DFT results

- α-PbO2-type GeO2: HSE06 calculated least direct gap 4.07 eV, calculated band gap with spin-orbit coupling 4.07 eV, density 6.37 g/cm³, energy above competing phases 39 meV/atom [expt.: GeO2 (phase not stated): density 4.28 g/cm³; GeO2 (rutile, P42/mnm): band gap 4.68 eV (10 K, optical absorption)]
- Bi2Ti5O13 [No. 2]: r²SCAN+rVV10 net magnetic moment 0.00 μB per atom
- Y2O2Te [No. 139]: r²SCAN+rVV10 density 5.91 g/cm³, energy above competing phases -128 meV/atom, cohesive energy 6.68 eV/atom
- DyGaO3 [Fddd]: r2SCAN volume 12.2 Å³ per atom
- UPt3 [No. 194]: PBEsol formation energy -0.67 eV per atom
- LaPt [No. 63]: r2SCAN formation energy -1.28 eV per atom [expt.: formation enthalpy -199 kJ/mol (298 K, high temperature calorimetry)]
- KLiBa2Th4N3F13 [No. 65]: r²SCAN+rVV10 density 7.11 g/cm³, energy above competing phases -1 meV/atom, cohesive energy 6.16 eV/atom
- CuSiB6 [No. 64]: r2SCAN volume 8.9 Å³ per atom